Computed values

Compound	Space group	Case	experiment	Functional	Result
monoclinic hafnium tritelluride	#11	compare: mixture	-	RPBE	volume in RPBE 37.22 Å³ per atom; formation energy in RPBE -0.600 eV per atom
A15 GaNb$_{3}$	-	compare: mixture	volume = 17.21 Å³/atom (diffraction)	RPBE	volume in RPBE 17.71 Å³ per atom; formation energy in RPBE -0.178 eV per atom
orthorhombic V$_{3}$CAs	#63	compare: mixture	volume = 12.21 Å³/atom (diffraction)	RPBE	volume in RPBE 12.40 Å³ per atom; formation energy in RPBE -0.482 eV per atom
CaPdSi	P21/c	compare: mixture	-	RPBE	volume in RPBE 20.48 Å³ per atom; formation energy in RPBE -0.749 eV per atom
tetragonal MoSc$_{2}$	#129	compare: elements	-	RPBE	volume in RPBE 21.94 Å³ per atom; formation energy in RPBE 0.029 eV per atom; largest moment on an atom in RPBE 0.29 μB
CeCu2In	Fm-3m	compare: mixture	volume = 19.57 Å³/atom (diffraction)	RPBE	volume in RPBE 20.04 Å³ per atom; formation energy in RPBE -0.261 eV per atom; largest moment on an atom in RPBE 0.54 μB
Sr3Ca2Bi3	P63/mcm	compare: mixture	-	RPBE	volume in RPBE 37.92 Å³ per atom; formation energy in RPBE -0.839 eV per atom; largest moment on an atom in RPBE 0.06 μB
hexagonal Ag$_{5}$Sr	#191	compare: elements	volume = 21.29 Å³/atom (diffraction)	RPBE	volume in RPBE 23.43 Å³ per atom; formation energy in RPBE -0.200 eV per atom
cubic Hf$_{3}$MgN$_{4}$	#221	compare: mixture	-	RPBE	volume in RPBE 11.68 Å³ per atom; formation energy in RPBE -1.400 eV per atom
monoclinic Sn$_{5}$Se$_{4}$	#14	compare: mixture	-	RPBE	volume in RPBE 33.23 Å³ per atom; formation energy in RPBE -0.266 eV per atom
Ba3Ge5	Cmcm	compare: mixture	-	RPBE	volume in RPBE 30.71 Å³ per atom; formation energy in RPBE -0.535 eV per atom
rhombohedral NbZrC$_{2}$	#166	compare: elements	-	RPBE	volume in RPBE 12.25 Å³ per atom; formation energy in RPBE -0.684 eV per atom
Cu3Au-type PbPd$_{3}$	-	compare: elements	volume = 16.16 Å³/atom (diffraction), formation enthalpy = -118.4 kJ/mol (high-temperature direct synthesis calorimetry)	RPBE	volume in RPBE 17.90 Å³ per atom; formation energy in RPBE -0.275 eV per atom
monoclinic SnY$_{5}$Te$_{5}$	#12	compare: mixture	-	RPBE	volume in RPBE 33.14 Å³ per atom; formation energy in RPBE -1.304 eV per atom
orthorhombic In$_{2}$BaSb$_{4}$	#62	compare: mixture	-	RPBE	volume in RPBE 35.48 Å³ per atom; formation energy in RPBE -0.373 eV per atom
Ti8GeSi7	P-1	compare: mixture	-	RPBE	volume in RPBE 15.40 Å³ per atom; formation energy in RPBE -0.712 eV per atom